rhombohedral MoSeTe (R3m), nanosheet, 2-layer | HSE06@PBE (remark: doubtful) | conduction band minimum below the vacuum level 4.29 eV
tetragonal Mn$_{2}$CoPtNi$_{12}$ (I4/mmm) | MACE-MPA-0 (machine-learned potential) | bulk modulus 197 GPa
cadmium(II) telluride (CdTe), (110) surface plane, 9.2 Å thick film | GGA-PBE | VBM depth below vacuum 5.22 eV; vs experiment: ionisation energy = 5.8 eV ((110) face)
orthorhombic ordered Hf$_{0.75}$Ti$_{0.25}$N (Pmm2) | GGA-PBE | D(E) averaged from about 0.4 eV below to about 0.4 eV above E$_{F}$ 0.285 states/eV per atom
hexagonal Y$_{3}$NiPd$_{2}$Al$_{3}$ (P$\bar{6}$) | LDA | atomic volume 18.3 Å³/atom
monoclinic Nb$_{2}$WMo$_{2}$ (C2/m) | GGA-PBEsol | unit-cell edge length a 13.14 Å | unit-cell edge length b 4.489 Å | c-axis lattice parameter 2.768 Å | theoretical density 11.54 g cm⁻³ | mean distance to the closest neighbouring atom 2.719 Å | β (conventional cell) 98.09 deg
TiIrBr6 (C2/c) | HSE | maximum local spin moment 0.898 Bohr magnetons
triclinic Cs$_{3}$Mg$_{3}$Br$_{5}$Cl$_{4}$ (P$\bar{1}$) | revTPSS (remark: doubtful: it includes the strain energy of another functional's geometry) | ΔH$_{f}$ -1.90 eV atom⁻¹
orthorhombic In$_{2}$NP(110) surface (Pmc2$_{1}$), 10.0 Å thick film | r2SCAN+D4 | conduction band minimum below the vacuum level 4.48 eV
α-niobium hemicarbide (Pnma), Nb$_{\mathrm{i}}^{0}$, 24-atom host supercell | WC | D(E) averaged from about 0.4 eV below to about 0.4 eV above E$_{F}$ 0.480 states/eV per atom
orthorhombic IrCu$_{2}$Al$_{3}$ (Cmmm) | PET-MAD-S 1.6 (machine-learned potential) (remark: without LO-TO splitting) | highest optical phonon frequency at Γ 340 cm^-1
C49 titanium disilicide(001) surface (Cmcm), 12.5 Å thick film | GGA-PBE | WF 4.41 eV; vs experiment: TiSi2 (Fddd): work function = 3.95 eV
hexagonal hafnium(IV) carbide (HfC) (P6$_{3}$mc), (11$\bar{2}$0) surface plane, 3.8 Å thick film | LDA (remark: doubtful: it includes the strain energy of another functional's geometry) | specific surface energy 2.04 J/m2; vs experiment: HfC (phase not stated): mean surface energy = 1.825 J/m² (1773 K, multiphase equilibrium)
orthorhombic ordered W$_{0.75}$Mo$_{0.25}$S$_{2}$ (Pmm2), Se$_{\mathrm{S}}$ (site 1 of 4), substituted fraction x = 1/16 | PBE+D3(BJ) | unit-cell edge length a 3.160 Å | unit-cell edge length b 12.19 Å | c-axis lattice parameter 5.474 Å | ⟨d$_{NN}$⟩ (dopant site, 3-fold coordination) 2.521 Å | relative change in volume per atom 0.928 %
ZrTiSi2 (Pmc21) | SevenNet-l3i5 (machine-learned potential) (remark: without LO-TO splitting) | highest optical phonon frequency at Γ 417 cm^-1
rhombohedral Ti$_{2}$NbTa$_{2}$C$_{5}$ (R3m), N$_{\mathrm{C}}$ (next to 3 Nb and 3 Ta), 6.67% N-doped | r²SCAN (remark: doubtful: the average over energy may be far from the value at the Fermi level itself, and can even change the other way) | D(E) averaged from about 0.4 eV below to about 0.4 eV above E$_{F}$ 0.269 states/eV per atom
orthorhombic B$_{6}$P$_{4}$SbAs (C222) | GFN1-xTB (tight binding) | CBM effective mass 0.46 m_e
cubic V$_{4}$Co$_{3}$Ni$_{5}$Sn$_{4}$ (P$\bar{4}$3m) | SCAN (remark: doubtful: it includes the strain energy of another functional's geometry) | ΔH$_{f}$ -0.14 eV atom⁻¹
Sc2InN3 (P-3m1), (10-10) surface, 5.6 Å film | GGA-PBE | WF 2.87 eV
monoclinic ordered In$_{0.25}$Ga$_{0.75}$As(010) surface (Cm), 10.2 Å thick film | GGA-PBE (remark: doubtful: it includes the strain energy of another functional's geometry) | specific surface energy 0.42 J/m2
orthorhombic HInO$_{2}$(100) surface (Pmn2$_{1}$), 8.3 Å thick film | GGA-PBE | specific surface energy 1.14 J/m2
rhombohedral CoAgSi$_{4}$(11$\bar{2}$0) surface (R$\bar{3}$m), 3.8 Å thick film | GGA-PBEsol | computed band gap 0.00 eV
rock salt lanthanum monoarsenide | PW91+SOC | computed band gap 0.00 eV
tetragonal NiCu(001) surface (P4/nmm), 21.1 Å thick film | WC (remark: doubtful: it includes the strain energy of another functional's geometry) | specific surface energy 1.92 J/m2
InSe (R3m), sheet, 3 layers | PET-OMat-S+D3(BJ) (machine-learned potential) | cleavage energy E$_{cl}$ 0.33 J/m2
rhombohedral ordered Mg$_{0.5}$Zn$_{0.5}$O(11$\bar{2}$0) surface (R$\bar{3}$m), 7.6 Å thick film | GGA-PBEsol (remark: doubtful: it includes the strain energy of another functional's geometry) | specific surface energy 2.21 J/m2
MoAl5 (P6322), neutral Mo vacancy, 48-atom cell, Al-rich | rev-vdW-DF2 (remark: doubtful: it includes the strain energy of another functional's geometry) | formation energy E$_{f}$ 1.51 eV
hexagonal CrMoCN (P$\bar{6}$m2) | PET-OMat-S (machine-learned potential) | bulk modulus 344 GPa
orthorhombic zirconium(IV) oxide (ZrO$_{2}$) (Pnma), (001) surface plane, 19.4 Å thick film | HSEsol | computed E$_{g}$^dir 5.451 eV; vs experiment: bulk ZrO2 (monoclinic, P21/c): smallest direct gap = 5.3 eV (electron energy loss spectroscopy)
Pb3Cd2SeTe4 (R-3m) | MACE-MPA-0 (machine-learned potential) | single-crystal elastic constant C44 17.92 GPa
TiSiO4 (Cmmm) | r²SCAN | computed band gap 1.49 eV
SiO2 (Pna21), neutral H interstitial, 24-atom cell | GGA-PBEsol | total spin magnetic moment of the cell 1 Bohr magnetons